AlBMo MAB phase, (001) surface plane, 7.7 Å thick by DFT-PBEsol (remark: doubtful: the k-mesh, or the interpolation on it, may be too coarse) -> work function 4.4 eV
Ni2InSb (Pmn21) by AM05 (remark: doubtful: it includes the strain energy of another functional's geometry) -> formation energy -0.2 eV/atom
CGeSi2 (#160), (11-20) surface plane, 10.1 Å thick by DFT-r2SCAN (remark: doubtful: the cells may differ in a second way, such as a distortion that only some of them made, so their differences needn't come from the stated change) -> density of states at the Fermi level 0.190 states/eV per atom
O3Sn2Zn (#11), 2D sheet, 2L by PBE+D3(BJ) -> cleavage energy 0.4 J/m2
CoO3Ti (#148), (0001) surface plane, 9.3 Å thick by DFT-PBE -> magnetic moment 0.6 μB/atom
Co2GeNi2Si (#6) by MACE-MPA-0 (machine-learned potential) -> formation energy -0.4 eV/atom
Sb2Te3 (#71), (100) surface plane, 8.6 Å thick by DFT-PBEsol (remark: doubtful: the cells may differ in a second way, such as a distortion that only some of them made, so their differences needn't come from the stated change) -> density of states within about 0.2 eV of the Fermi level 0.442 states/eV per atom
ordered Hf0.5Zr0.5O2 (#88), (110) surface plane, 7.1 Å thick by WC -> electron affinity 2.3 eV
Hg2S5SeTe4Zn8 (#160) by Stillinger-Weber (force field) -> shear modulus (Hill average) 28.79 GPa, Young's modulus (Hill average) 78.02 GPa, elastic constant C11 150.4 GPa, elastic constant C12 78.55 GPa, elastic constant C13 62.86 GPa, elastic constant C33 112.3 GPa
PS3Zn (#12) by PBEsol+D3(BJ) -> calculated smallest direct gap 2.312 eV
Bi4GeSnTe8 (#8), 2D sheet, 2L by PBEsol+D3(BJ) (remark: doubtful) -> work function 5.1 eV
NiPdSi (#156), (11-20) surface plane, 7.9 Å thick by DFT-r2SCAN -> calculated band gap 0.0 eV
LaSbSc (#139), neutral point defect V(Sb), supercell of 30 atoms by DFT-PBEsol -> mean outward shift of the defect site's first shell of neighbours -0.007 Å, largest shift of a host atom 0.039 Å
Bi2FeRuO6 (R3) by DFT-r2SCAN -> density of states within about 0.4 eV of the Fermi level 0.489 states/eV per atom, spin polarisation near the Fermi level -7.03 %, largest spin moment on one atom 3.925 μB
FeMn3 (#221) by DFT (LDA) -> volume 10 Å³/atom
WMoS2Se2 (Cm), sheet, 1 layer by DFT-PBEsol (remark: doubtful) -> electron affinity 3.5 eV
PtS2 (#164), 2D sheet, 3L by DFT-PBEsol -> calculated smallest direct gap 1.062 eV
LiNbO3-type NiO3Ti by DFT-PBE (remark: not the ground state) -> volume 10 Å³/atom [measured: NiO3Ti (R-3): volume 10.08 Å³/atom (diffraction)]
AgInTe2 (#160), point defect Cu(Ag), site fraction 1/7 by MACE-MPA-0 (machine-learned potential) -> substitution energy 0.0 eV
PRu2 (#225), (111) surface plane, 6.3 Å thick by MACE-MPA-0 (machine-learned potential) -> surface energy 1.6 J/m2
MoN2Zr (#187), neutral point defect Zr(Mo), supercell of 36 atoms by DFT-PBEsol -> density of states within about 0.4 eV of the Fermi level 0.248 states/eV per atom
HfWVC3 (P3m1) by PET-OMAD-S (machine-learned potential) -> volume 10 Å³/atom
CuAu-type NiPt, (110) surface plane, 5.7 Å thick by DFT (LDA) -> magnetic moment 0.4 μB/atom
GeBi2Te4 (R-3m), Br substituting for Te (3-fold site), 1 in 16 by LAK (remark: doubtful: it includes the strain energy of another functional's geometry) -> substitution energy -0.4 eV
ordered Sn0.5Ge0.5 (#164), (10-10) surface plane, 11.1-Å-thick slab passivated with hydrogen by DFT-PBE (remark: doubtful: it includes the strain energy of another functional's geometry) -> surface energy relative to the bulk and H2 molecules 0.226 J/m²
Ag4BC3 (P-6m2) by DFT-r2SCAN -> formation energy 0.8 eV/atom
Na3Sn (#139), (100) surface plane, 7.2 Å thick by PET-OMAD-S (machine-learned potential) -> surface energy 0.3 J/m2
ordered Sn0.375Ge0.625 (#8) by GFN1-xTB (tight binding) -> volume 27 Å³/atom
Ba2LaNbO6 (#12), point defect F(O) (4-fold site), dopant: F, 8.33% by DFT-PBE -> lattice constant a 10.79 Å, lattice constant b 6.139 Å, lattice constant c 6.247 Å, mean distance from the doped site to its nearest neighbour 2.350 Å, change in volume per atom 1.286 %
beta-GaSe (P63/mmc), sheet, 1 layer by PBE+D3 -> electron affinity 3.8 eV [measured: GaSe (phase not stated): electron affinity 3.35 eV]
TiSi (Cmmm), (010) surface, 8.2 Å film by WC -> work function 3.3 eV
InGaSb2 (P3m1), (11-20) surface, 8.9 Å film by PET-OMAD-S (machine-learned potential) -> surface energy 0.4 J/m2